PET-OMat-S (machine-learned potential) run on Ba2TaSnO6 (space group P4/mmm), -1.2% biaxial strain in the (100) plane finished: mean atomic volume = 14.7 Å3/atom
DFT (LDA) run on TaSe2 (space group R-3m) finished: mean atomic volume = 20.9 Å3/atom [measured: TaSe2 (P63/mmc): volume 21.75 Å³/atom (diffraction)]
DFT (r2SCAN) run on monoclinic ordered Sc0.75Al0.25N (space group P21/m), under biaxial strain of -1.2% in the (001) plane finished: mean atomic volume = 10.5 Å3/atom
DFT (PBE) run on monoclinic indium gallium antimonide (In2GaSb3) (space group Cc), under biaxial strain of -1% in the (010) plane finished: mean atomic volume = 33.8 Å3/atom